Calculated properties

Within r2SCAN meta-GGA, FeSi-type OsSi [P213] (remark: without LO-TO splitting) is found to have a highest optical phonon frequency at Γ of 479 cm^-1.
Within r2SCAN meta-GGA, MoAsF [R3m] (remark: doubtful) is found to have a hole effective mass mh* harmonically averaged over directions of 1.640 m_e.
Within DFT (PBE), Cs2RbGe3I9 [P-3m1] (remark: without LO-TO splitting) is found to have a highest optical phonon frequency at Γ of 135 cm^-1.
WZrGe2Si2 [Amm2] was studied in DFT-LDA, where its formation energy per atom equals -0.3 eV atom⁻¹.
Within r2SCAN meta-GGA, Li3Fe3PdO8 [R-3m] is found to have a formation energy per atom of -1.6 eV atom⁻¹.
ordered In0.125Ga0.5Al0.375N [Cm] (under uniaxial strain of +1% in the [001] direction) was studied in DFT (PBE), where its longest Al bond length in the first coordination shell equals 1.950 angstrom and its mean transverse normal strain equals -0.239 %.
Within LAK, BiMn2VO7 [Cm] (+1% equibiaxial strain in (001)) is found to have a magnetization M of 0.7 μB per atom.
Ru3HgC [Pm-3m] (under uniaxial strain of -2% in the [110] direction) was studied in DFT (PBEsol) (remark: doubtful), where its volume per atom equals 13 Å³ per atom.
When In (I4/mmm) is measured, the volume is 26.14 Å³/atom (diffraction). In [R-3m] was studied in PBE+rVV10L (remark: doubtful: it relaxed to a cell whose proportions differ from the given one's by over 8%), where its volume per atom equals 27 Å³ per atom.
In the lab, HgCl (I4/mmm) shows a volume of 27.35 Å³/atom (diffraction). Within PBEsol+D3(BJ), calomel (HgCl) is found to have a volume per atom of 25 Å³ per atom.
Zr4Nb2C3N3 [P-3m1] (under uniaxial strain of +2.4% in the [11-20] direction) was studied in DFT (PBEsol), where its volume per atom equals 12 Å³ per atom.
Within DFT (PBE), ScPdZn [Cmcm] (remark: doubtful: it includes the strain energy of another functional's geometry) is found to have a formation energy per atom of -0.7 eV atom⁻¹.
Within PET-OMat-S+D3(BJ) (machine-learned potential), TaVMo2O11 [R3m] is found to have a frequency of the lowest Γ-point optical mode (negative values denote imaginary frequencies) of 28.40 cm^-1.
In experiments on unstrained NiPSe3 (C2/m), the optical gap is 1.2 eV. Within r2SCAN+rVV10, NiPSe3 [R3] (+0.75% equibiaxial strain in (0001)) is found to have a calculated minimum direct energy gap of 1.267 eV.
Within rVV10, Si4C3Ge [P3m1] is found to have a formation energy per atom of 0.1 eV atom⁻¹.
CsMnCl3 [R-3m] (uniaxially strained by +3% along [1-100], zero transverse strain) was studied in DFT (PBEsol) (remark: not the ground state), where its magnetization M equals 1.0 μB per atom.
ZrWC [P3m1] was studied in r2SCAN meta-GGA, where its volume per atom equals 14 Å³ per atom.
Within DFT (PBE), Heusler Co2FeSi (remark: doubtful) is found to have a mean density of states in a window of roughly ±0.2 eV centred on EF of 0.783 states/eV per atom and a spin polarization around the Fermi energy of -52.65 %.
Within r2SCAN meta-GGA, ZrTi2MoN4 [R3m] ([0001]–[1-100] shear strain: +2.25%) is found to have a mean density of states in a window of roughly ±0.2 eV centred on EF of 0.446 states/eV per atom.
In the lab, GaP (F-43m) shows a Poisson's ratio of 0.31 (single crystal), a Knoop hardness of 9.5 GPa, a longitudinal speed of sound of 6.32 km/s (298 K), a transverse speed of sound of 3.75 km/s and a Debye temperature of 446 K (sphalerite). Within PBE+D3, zinc-blende GaP [F-43m] is found to have a VRH Poisson's ratio of 0.233, a calculated Vickers hardness (empirical relation) of 7.771 GPa, a speed of sound (longitudinal, polycrystalline) of 6.031 km s⁻¹, a polycrystalline shear wave velocity of 3.557 km s⁻¹ and a θD from elastic constants of 428.4 K.
InPS4 [I-4] (+0.75% equibiaxial strain in (100)) was studied in DFT (PBEsol), where its total (electronic + ionic) dielectric constant equals 10.
Within r2SCAN meta-GGA, Ba2FeTaO6 [P4/mmm] is found to have a magnetization M of 0.5 μB per atom.
LiLu4AlTe8 [F-43m] was studied in DFT (PBEsol), where its density equals 6.615 g/cm^3, its nearest-neighbor distance averaged over all atoms equals 2.740 angstrom, its unit-cell parameter a equals 12.08 angstrom and its average distance from the Te site to its first coordination shell equals 2.821 angstrom.
Hg3SSeTe [P3m1] (+1.6% biaxial strain in the (0001) plane, other dimensions held) was studied in PBE0 (remark: doubtful: the k-mesh, or the interpolation on it, may be too coarse), where its calculated E_gap equals 0.7 eV.
Ge3Sb2S3Te3 [Cm] (+1.5% equibiaxial strain in (100)) was studied in r2SCAN meta-GGA, where its energy difference ΔE with respect to the unstrained lattice equals 2.204 meV/atom and its average in-plane stress (tensile positive) equals 0.857 GPa.
BaSrZr2O6 [P4/mmm] was studied in rigid-ion Morse (force field), where its elastic tensor component C44 equals 75.59 GPa, its VRH Poisson's ratio equals 0.263, its speed of sound (longitudinal, polycrystalline) equals 7.429 km s⁻¹, its polycrystalline shear wave velocity equals 4.212 km s⁻¹ and its θD from elastic constants equals 570.8 K.
TaNbC [P3m1] (P3m1 configuration, 40% heteroatomic pairs) was studied in DFT (PBEsol) (remark: doubtful: it includes the strain energy of another functional's geometry), where its formation energy per atom equals -0.6 eV atom⁻¹.
Within DFT (PBE), Co5Pd3 [P-6m2] is found to have a magnetization M of 1.2 μB per atom.
CsTiICl2 [P4/mmm] (-2.25% uniaxial strain along [100], other dimensions held) was studied in LDA (VWN), where its magnetization M equals 0.4 μB per atom.
Within DFT (PBE), ordered Na0.5Li1.5CO3 [C2/m] (12 GPa) is found to have a density of 2.679 g/cm^3, a nearest-neighbor distance averaged over all atoms of 1.546 angstrom, a shortest O–neighbor distance in the first coordination shell of 1.283 angstrom, a longest O bond length in the first coordination shell of 1.292 angstrom and a ΔV/V of -26.67 %.
As measured, Ni0.5Pt0.5 (alloy, Fm-3m) has an ordered moment of 0.28 μB (for Ni, magnetic diffuse neutron scattering). L10 NiPt [P4/mmm] (spins alternating (001) planes) was studied in DFT (PBEsol), where its mean density of states in a window of roughly ±0.4 eV centred on EF equals 1.726 states/eV per atom, its max. atomic spin moment ms equals 0.000 Bohr magnetons and its energy with respect to the ferromagnetically initialized state equals 18.12 meV per Ni atom.
Within PBE+U, Cd3Mn2O5 [P-1] is found to have a magnetization M of 0.0 μB per atom.